Simulation summary

Compound	Symmetry	Case	lab value	Method	Remark	Result
In2GaAsBi2	I-4m2	at the lattice parameters of In2GaAsSb2	-	optB86b-vdW	-	calculated bandgap 0.00 eV
Y4P3Se	I4/mmm	-	-	DFT-PBEsol	-	bulk elastic modulus 92 GPa
delafossite CoPdO2	-	+2.4% shear deformation between [11-20] and [1-100]	unstrained CoPdO2 (delafossite, R-3m): resistivity = 2 μΩ cm (in the basal plane, 298 K)	DFT-PBEsol	-	bulk resistivity at room temperature 4.5 uOhm cm
Ag2GeSe2Te	Imm2	-	-	DFT-PBEsol	without LO-TO splitting	top zone-centre optical mode 271 1/cm
BiRuNb	F-43m	-	-	PET-MAD-S 1.6 (machine-learned potential)	-	mean atomic volume 20.5 A^3/atom
CaAsH	P21/m	-	-	DFT-r2SCAN	-	average electron effective mass 0.40 m_0
Hg3SeTe2	P63mc	-	-	AM05	-	calculated bandgap 0.00 eV
TaSnSSe3	P3m1	-	-	r2SCAN-L	doubtful: it includes the strain energy of another functional's geometry	ΔE_f -0.50 eV/atom
OsAl2	I4/mmm	-	a = 3.162, c = 8.302 Å	DFT-r2SCAN	-	a-axis lattice constant 3.156 angstrom; c-axis length 8.304 angstrom; density 9.806 g/cm3; average nearest-neighbor distance 2.603 angstrom
MgO	P42/mnm	-	MgO (magnesia, Fm-3m): band gap = 7.8 eV	DFT (LDA)	-	calculated smallest direct gap 3.429 eV
InTlSeBr6	I-4	-	-	DFT-PBEsol	-	⟨ε_∞⟩ 6.819; isotropically averaged refractive index n(λ → ∞) 2.611
AlPt3	P-6m2	at the lattice parameters of Au3Al	-	DFT-r2SCAN	-	density of states within about 0.2 eV of the Fermi energy 0.528 states/eV per atom; ħω_p (directional average) 5.657 eV; free-carrier plasma energy in the ab plane 6.028 eV; free-carrier plasma energy in the c direction 4.831 eV; orientation-averaged ρλ product 9.875 10⁻¹⁶ Ω m²; ρλ figure of merit for basal-plane transport 8.078 10⁻¹⁶ Ω m²
L12 Ru3Nb	Pm-3m	under uniaxial strain of -1% in the [001] direction	-	DFT-r2SCAN	-	mean atomic volume 14.5 A^3/atom
SnCdNaKS4	I-4	-	-	DFT-HSE06	without LO-TO splitting	top zone-centre optical mode 360 1/cm
CdZn3As4O14	P1	-	-	MACE-MPA-0 (machine-learned potential)	-	mean atomic volume 13.0 A^3/atom
BaRh2Sn	R-3m	-1.5% uniaxial strain along [0001]	-	DFT-r2SCAN	without LO-TO splitting	top zone-centre optical mode 209 1/cm
BiSr2O2	I4/mmm	-	-	DFT-r2SCAN	-	calculated bandgap 0.00 eV
Al4FeMn3	P4/mmm	-	-	DFT-r2SCAN	doubtful: it relaxed to a cell whose proportions differ from the given one's by over 8%	density of states within about 0.2 eV of the Fermi energy 0.554 states/eV per atom; degree of spin polarisation around E_F -48.69 %; Hill shear modulus 62.92 GPa; Hill-averaged Young's modulus 157.5 GPa; C11 242.3 GPa; C12 84.41 GPa
HgMgS2	P3m1	-	-	PET-MAD-S 1.6 (machine-learned potential)	without LO-TO splitting	top zone-centre optical mode 359 1/cm
SnAlNaTeSe3	P1	P = 4 GPa	-	DFT-r2SCAN	-	static dielectric constant 9.1
RhPdMnHf	F-43m	-	-	DFT (LDA)	-	magnetic moment per atom 0.98 μB per atom
BaLaTe2	R-3m	+1% biaxial strain in the (0001) plane	-	vdW-DF-cx	-	calculated bandgap 0.00 eV
ZnAuNb4C2	P-6m2	-	-	PET-MAD-S 1.6 (machine-learned potential)	-	lowest zone-centre optic mode frequency (negative when imaginary) 58.29 1/cm
Cd2ZnSe3	P3m1	-	Cd2ZnSe3 (alloy, P63mc): band gap = 1.99 eV (295 K, photoluminescence)	B1WC	-	calculated bandgap 1.50 eV
HgMgO2	R-3m	under uniaxial strain of +2% in the [1-100] direction	-	DFT-PBEsol	-	calculated smallest direct gap 2.249 eV
BiLiCa	I4/mmm	-	-	DFT-r2SCAN	-	density of states within about 0.2 eV of the Fermi energy 0.179 states/eV per atom
InTe	C2/m	-	InTe (Fm-3m): volume = 29.22 Å³/atom (diffraction)	HSE06+D3(BJ)	-	mean atomic volume 33.9 A^3/atom
Ga4NiCo3Ge4	I-42m	-	-	DFT-HSE06	not the ground state	density of states within about 0.4 eV of the Fermi energy 0.161 states/eV per atom; degree of spin polarisation around E_F 45.58 %; max. atomic spin moment m_s 1.247 Bohr magnetons; alloy formation enthalpy from the P4/nmm parent compounds CoGaGe and NiGaGe -22.79 meV per atom
SrCaLa4In2N2	I4/mmm	+3.6% uniaxial strain along [110], other dimensions held	-	DFT-PBEsol	without LO-TO splitting	top zone-centre optical mode 369 1/cm
Sn3S2Te4	P3m1	at the lattice parameters of Zr3S2Te4	-	vdW-DF3-opt2	-	density of states within about 0.2 eV of the Fermi energy 0.581 states/eV per atom
B35 FeGe	-	+1.5% (10-10) biaxial strain	unstrained FeGe (cubic B20, P213): highest zone-centre phonon = 290 cm⁻¹ (single crystal, far-infrared reflectivity)	DFT-PBEsol	without LO-TO splitting	top zone-centre optical mode 336 1/cm
In2ZnY3	P4/mmm	-	-	DFT-r2SCAN	-	a-axis lattice constant 3.637 angstrom; c-axis length 11.41 angstrom; density 6.182 g/cm3; average nearest-neighbor distance 3.170 angstrom; avg. distance from In to its 8 NNs 3.255 angstrom